Calculated properties

When a sheet of Ga4SeS3 (-1.6% uniaxial strain in its plane, at right angles to a shortest lattice vector) is calculated with r²SCAN+D3(BJ), the computed E_g (direct) is 2.933 eV. We ran GGA-PBEsol on tetragonal ordered Hf0.75Zr0.25O2 (P-4m2, no. 115) (+3% (110) biaxial strain, out-of-plane dimension fixed) and found that its computed E_g (direct) is 4.119 eV. When In2AlP2As (P3m1) (on the lattice of In2GaP2As) is calculated with HSE03, the computed E_g (direct) is 1.238 eV. When tetragonal In2Te5 (I4/m, no. 87) is calculated with GGA-PBE, the computed E_g (direct) is 1.080 eV. We ran GGA-PBEsol on tetragonal Li2CdSnS4 (I-42m, no. 121) and found that its computed E_g (direct) is 1.858 eV. Measurements on Li2CdSnS4 (Pmn21) find a band gap of 3.26 eV (powder, diffuse reflectance). We ran PBE0@PBE on trigonal In2Ga2SSe3 (P3m1, no. 156) (biaxially strained by +2% in the (0001) plane) (remark: doubtful: the step to a band edge, which was taken from another method's bands, may not hold here) and found that its computed E_g (direct) is 0.891 eV. We ran MS2 on MgScLuO4 (I4mm) and found that its computed E_g (direct) is 3.411 eV. We ran PBE+D3(BJ) on trigonal ordered MoSe1.5Te0.5 (P-3m1, no. 164) and found that its computed E_g (direct) is 0.872 eV. Measurements on MoSe1.5Te0.5 (alloy, P63/mmc) find an optical gap of 1.42 eV (1 layer, photoluminescence peak).